DFT results

α-CdSO4 (Pmn21), (100) surface, 13.1 Å film by r2SCAN+D4 (remark: doubtful: it includes the strain energy of another functional's geometry) => surface energy σ 0.58 J/m2
ZrSiC2 (P63mc) by DFT (PBE) => effective mass of electrons 0.46 m₀
ZrTiTe2P, freestanding sheet by DFT (PBEsol) => work function Φ 5.03 eV
Li3Ga2 intermetallic (R-3m), (0001) surface, 13.8-Å-thick slab by DFT-LDA => N(E) within ~0.2 eV of EF 0.404 states/eV per atom
RhTaO4 (rhodium tantalum oxide) (I41md) by DFT (PBEsol) => calculated band gap Eg 0.96 eV
Ca6CoNiTi2O12 (R32) by DFT (PBEsol) => largest atomic spin magnetic moment 2.467 μB, energy relative to the composition-weighted average of Ca3NiTiO6 and Ca3CoTiO6 in their R-3c forms 0.587 meV atom⁻¹
ordered In0.25Al0.75N (P3m1) by DFT (PBE) => calculated largest gap near EF 1.360 eV, calculated E_gap (HOMO-LUMO) 1.360 eV
ordered Sn0.75Ge0.25SSe (P-3m1), neutral Kr at an interstitial site, relative to the pure elements, supercell of 36 atoms by r2SCAN+rVV10 (remark: doubtful: it includes the strain energy of another functional's geometry) => formation energy E_f 1.71 eV
Be5ZnO6 (beryllium zinc oxide) (P31m) by DFT (PBE) => mean atomic volume 7.8 Å^3/atom
Co2AlBi intermetallic (P21), (001) surface, 10.0-Å-thick slab by DFT (PBE) => N(E) within ~0.2 eV of EF 1.713 states/eV per atom
Ba2LaSbO6 (R-3), Zn substituting for La, 1 in 4 by DFT (PBEsol) => cell length a 6.034 angstrom, unit cell dimension c 14.64 angstrom, average distance from the dopant site to its 6 nearest neighbors 2.199 angstrom, per-atom volume change ΔV/V0 -3.174 %
LiTaO3 (lithium tantalum oxide) (C2/m) by DFT-LDA => mean atomic volume 11.5 Å^3/atom [measured: LiTaO3 (R3c): volume = 10.57 Å³/atom (293 K, diffraction)]